Calculated properties

Compound & Space group & System & Method & Remark & Result & experiment \\
\hline
SnCdS2 & No. 129 & - & RPBE & - & density of states within about 0.2 eV of the Fermi level 0.210 states/eV per atom & - \\
tetragonal dimanganese antimonide & - & +3% [001] uniaxial strain & DFT (PBEsol) & - & density of states within about 0.4 eV of the Fermi level 0.862 states/eV per atom; largest spin moment on one atom 3.272 μB & unstrained Mn2Sb (Cu2Sb type, P4/nmm): ordered moment 3.87 μB (for Mn, Mn II site) \\
indium(III) arsenide & No. 71 & - & r2SCAN meta-GGA & - & theoretical band gap 0.00 eV & InAs (F-43m): band gap 0.35 eV (298 K) \\
PbCo2Tb5 & No. 140 & - & DFT (PBE) & - & volume 25.1 Å³/atom & - \\
α-tin monoselenide & - & - & rVV10 & - & volume 28.8 Å³/atom & SnSe (Fm-3m): volume 27.27 Å³/atom (diffraction) \\
AlNbC2 & P63mc & - & MACE-MPA-0+D3(BJ) (machine-learned potential) & without LO-TO splitting & highest zone-center phonon frequency 523 cm-1 & - \\
Si2GeSn & No. 160 & -1.5% [11-20] uniaxial strain & DFT (PBE) & - & mean transverse strain 0.334 % & - \\
InSbSe2Te & No. 160 & - & PBEsol+D3(BJ) & - & volume 25.7 Å³/atom & - \\
MnHfSr2O6 & No. 123 & - & MACE-MPA-0 (machine-learned potential) & not the ground state & shear modulus (Hill average) 95.42 GPa; Young's modulus (Hill average) 236.0 GPa; elastic constant C11 306.4 GPa; elastic constant C12 74.67 GPa; elastic constant C13 70.84 GPa; elastic constant C33 298.6 GPa & - \\
hafnium orthosilicate & No. 216 & +1% biaxial strain parallel to (111) & DFT (PBE) & - & mean electron effective mass 0.65 m_e & - \\
MgPdTe4 & P21/c & +1% biaxial strain in the (010) plane, other dimensions held & r2SCAN meta-GGA & - & density of states within about 0.4 eV of the Fermi level 0.424 states/eV per atom & - \\
PbTiBa2O6 & No. 123 & P = 5 GPa & revPBE & - & theoretical band gap 0.25 eV & - \\
WTa3O8 & Cmmm & - & DFT (PBE) & - & longest distance from Ta to its first shell of neighbours 2.092 Å & - \\
ZnMg2O3 & No. 71 & - & DFT (PBE) & - & longest distance from O to its first shell of neighbours 2.172 Å & - \\
GeSSe & P3m1 & - & optB88-vdW & - & elastic constant C44 8.74 GPa; Poisson's ratio (Hill average) 0.286 & - \\
Fe5Co2Pd2Ni & Amm2 & - & EAM (force field) & doubtful: it relaxed to a cell whose proportions differ from the given one's by over 8% & lowest optical phonon at the zone centre (negative if imaginary) 44.24 cm⁻¹ & - \\
CsCl-type ZnAg & - & +0.75% [110] uniaxial strain & DFT (PBEsol) & doubtful: the k-mesh, or the interpolation on it, may be too coarse & volume 15.1 Å³/atom & unstrained ZnAg (Pm-3m): volume 15.72 Å³/atom (diffraction) \\
CrCuTe2 & No. 115 & - & DFT (PBEsol) & - & lattice constant a 4.224 Å; lattice constant c 5.836 Å; density 5.912 g/cm³; mean distance to the nearest neighbour 2.554 Å; shortest distance from Cr to its first shell of neighbours 2.593 Å; longest distance from Cr to its first shell of neighbours 2.593 Å & - \\
Ti2ZrHfO8 & No. 6 & [001]–[010] shear strain: +3% & DFT (PBEsol) & - & energy relative to the unstrained cell 1.970 meV/atom; shear stress 1.112 GPa & - \\
Cd5HgTe6 & C2/m & - & r2SCAN meta-GGA & - & density of states within about 0.4 eV of the Fermi level 0.142 states/eV per atom & - \\
cubic perovskite potassium magnesium trifluoride & - & - & DFT (PBEsol) & without LO-TO splitting & highest zone-center phonon frequency 469 cm-1 & highest zone-centre phonon 457 cm⁻¹ (at room temperature, by far-infrared reflectivity, on a single crystal) \\
β-silicon nitride & No. 176 & initial symmetry P63/m & HSE06 hybrid DFT & - & theoretical band gap 5.70 eV & Si3N4 (amorphous): band gap 5.0 eV (approximate value) \\
indium(III) nitride & - & - & DFT (PBE) & - & volume 16.1 Å³/atom & volume 15.39 Å³/atom (diffraction) \\
La2FeGaO6 & R-3 & - & DFT (PBEsol) & doubtful & mean electron effective mass 3.55 m_e & - \\
AlLiNa2H6 & No. 225 & -2% [110] uniaxial strain & HSE06@PBE & - & theoretical band gap 3.73 eV & - \\
K2TaNbO6 & P-31c & - & PW91 & - & hole mass (harmonic mean over directions) 1.732 m_e & - \\
Zn3Se2S & No. 44 & - & DFT (PBE) & - & theoretical smallest direct gap 1.348 eV & - \\
PbTiCSn & No. 25 & P = 1 GPa & PBE+D3(BJ) & - & density of states within about 0.2 eV of the Fermi level 0.586 states/eV per atom & - \\
Zr2S3Te & P3m1 & - & optB88-vdW & doubtful: it includes the strain energy of another functional's geometry & formation energy -1.43 eV/atom & - \\
ReMo2NbS8 & No. 156 & - & PBE+D3(BJ) & - & density of states within about 0.4 eV of the Fermi level 0.380 states/eV per atom; spin polarisation near the Fermi level 9.12 %; largest spin moment on one atom 0.341 μB & - \\
CuLi2TeS3I & No. 8 & +1% biaxial strain parallel to (010) & DFT (PBEsol) & - & theoretical smallest direct gap 1.092 eV & - \\
AlGa2N3 & No. 156 & +1.5% biaxial strain parallel to (0001) & DFT (PBE) & - & strain normal to the (0001) plane -0.712 % & - \\